{"compound": "double perovskite cesium sodium iron chloride", "space_group": "Fm-3m", "observed": "volume 27.64 Å³/atom (300 K, diffraction)", "method": "r2SCAN", "cell volume per atom [A^3/atom]": 27.7}